B2 RuAl (No. 221) | PET-OMat-S (machine-learned potential) | longitudinal acoustic velocity (polycrystalline average) 6.417 km s⁻¹ | polycrystalline transverse sound velocity 3.498 km s⁻¹ | θD from the mean sound velocity 487.0 K
TlAlSb2 (P-4m2), +1.5% shear strain between [100] and [001] | PET-OMAD-S (machine-learned potential) | ΔE vs. the undeformed cell 0.559 meV/atom | shear stress 0.376 GPa
SiGe11 (No. 156) | PET-OMAD-S (machine-learned potential) | bulk modulus B 68 GPa
TaVN2 (No. 174) | PBEsol (remark: doubtful) | electronic density of states near the Fermi level (within about 0.4 eV) 0.238 states/eV per atom
rock-salt TiN (No. 225) | PBE | atomic volume 9.6 Å3/atom; vs experiment: volume = 9.51 Å³/atom (diffraction)
TaSiC2 (No. 186) | PET-MAD-S 1.6 (machine-learned potential) | atomic volume 12.2 Å3/atom
In2Ga3PAs4 (No. 160) | r²SCAN | enthalpy of formation -0.41 eV per atom
CdZn2O3 (Imm2), +1.5% biaxial strain in the (001) plane | HSE06@PBE | calculated smallest direct gap 1.670 eV